DFT results

Q: What does PBEsol give for Sn₂Cu₄Sr [I4/mcm]?
A: The volume is 18.1 Å³/atom.

Task: estimate the r2SCAN result for ordered Ta₈Al₀.₅Ga₀.₅ [C2/m] (at a pressure of 2.5 GPa).
Answer: volume 17.6 Å³/atom

Q: What does PET-OMAD-S (machine-learned potential) give for In₄N₂PAs [Pmm2] (at a pressure of 4.5 GPa)?
A: The volume is 19.7 Å³/atom.

Task: estimate the PBEsol result for Hg₂PbSSe₂ [P3m1].
Answer: volume 23.6 Å³/atom

Task: estimate the PBEsol result for Ir₂Nb₃Hf₃ [Pmm2].
Answer: volume 17.6 Å³/atom

Task: estimate the PBEsol result for AlTl₂F₆ [C2/m].
Answer: volume 15.1 Å³/atom

Task: estimate the rVV10 result for C₆H₁₂O₆Re₂S₂ [P1̄] (at a pressure of 8 GPa).
Answer: volume 8.5 Å³/atom
In experiments on C6H12O6Re2S2 (P-1) at ambient pressure, the volume is 11.32 Å³/atom (173 K, diffraction).

Task: estimate the PET-MAD-S 1.6 (machine-learned potential) result for In₂ScBN₄ [R3m].
Answer: volume 13.0 Å³/atom

Task: estimate the TPSS result for 3R-CuScO₂ (+1.5% equibiaxial strain in (0001)).
Answer: volume 13.3 Å³/atom
Experiment gives unstrained CuScO2 (R-3m) a volume of 12.75 Å³/atom (diffraction).

Task: estimate the MACE-MPA-0 (machine-learned potential) result for Ga₂Fe₆N [Fm3̄m].
Answer: volume 11.2 Å³/atom

Task: estimate the r2SCAN result for Ti5Te4 [I4/m] (+1.6% biaxial strain in the (100) plane).
Answer: volume 22.0 Å³/atom
In experiments on unstrained Ti5Te4 (I4/m), the volume is 21.65 Å³/atom (diffraction).

Task: estimate the r2SCAN result for CuSr₂SeO₆ [I4/m].
Answer: volume 11.7 Å³/atom

Task: estimate the PBEsol result for BaYFeNiO5 [P4mm] (remark: doubtful).
Answer: volume 12.0 Å³/atom

Task: estimate the HSE06 result for ordered MgP₀.₅Sb₁.₅ [Cmc2₁].
Answer: volume 31.0 Å³/atom

Q: What does PET-MAD-S 1.6 (machine-learned potential) give for Fe₂Mg₂Ge₂N [C2/m] (+1.5% equibiaxial strain in (010))?
A: The volume is 14.2 Å³/atom.

Q: What does LDA give for ZnCa [Cmcm]?
A: The volume is 24.0 Å³/atom.